{"formula": "CoCu2", "sg": "P-3m1, trigonal", "xc": "HISS", "density of states within about 0.4 eV of the Fermi level [states/eV per atom]": 0.226, "spin polarisation near the Fermi level [%]": -6.99, "largest spin moment on one atom [μB]": 1.914}
{"formula": "CoMg4NiSc4", "sg": "Cmmm, orthorhombic", "xc": "DFT-HSE06", "density of states within about 0.4 eV of the Fermi level [states/eV per atom]": 0.363, "spin polarisation near the Fermi level [%]": 9.80, "highest zone-centre vibration of the computed cell [cm⁻¹]": 270.1, "largest spin moment on one atom [μB]": 1.813, "energy of mixing from Mg2Sc2Co and Mg2Sc2Ni in the I4/mmm structure [meV/atom]": -5.496}
{"formula": "Co6Sc3TiZr2", "sg": "Cmmm, orthorhombic", "case": "ε_biax = -2.4% in the (001) plane", "xc": "DFT-PBEsol", "density of states within about 0.4 eV of the Fermi level [states/eV per atom]": 0.811, "spin polarisation near the Fermi level [%]": 5.22, "largest spin moment on one atom [μB]": 0.424, "energy relative to the unstrained cell [meV/atom]": 10.22, "mean in-plane stress, positive in tension [GPa]": -4.180}
{"formula": "FeGaGe", "sg": "P4/nmm, tetragonal", "xc": "DFT-PBEsol", "density of states within about 0.4 eV of the Fermi level [states/eV per atom]": 0.613, "highest zone-centre vibration of the computed cell [cm⁻¹]": 306.7}
{"formula": "ScMnRh2", "sg": "P4/mmm", "xc": "optPBE-vdW", "density of states within about 0.4 eV of the Fermi level [states/eV per atom]": 0.525, "spin polarisation near the Fermi level [%]": 40.41, "largest spin moment on one atom [μB]": 3.667}
{"formula": "Ti3Nb3Al2C4", "sg": "P-3m1", "xc": "DFT-HSE06", "density of states within about 0.4 eV of the Fermi level [states/eV per atom]": 0.243}
{"formula": "Nb3O8W", "sg": "Pm-3m, cubic", "case": "+1.6% strain applied along the [111] axis", "xc": "DFT-HSE06", "density of states within about 0.4 eV of the Fermi level [states/eV per atom]": 0.707, "energy relative to the unstrained cell [meV/atom]": 0.293, "uniaxial stress, positive in tension [GPa]": 1.623}
{"formula": "manganese diboride", "sg": "Cmmm, orthorhombic", "measured": "MnB2 (P6/mmm): ordered moment 2.6 μB (powder, for Mn, neutron diffraction)", "xc": "OFR2", "remark": "not the ground state", "density of states within about 0.4 eV of the Fermi level [states/eV per atom]": 0.332, "spin polarisation near the Fermi level [%]": 2.66, "largest spin moment on one atom [μB]": 1.850}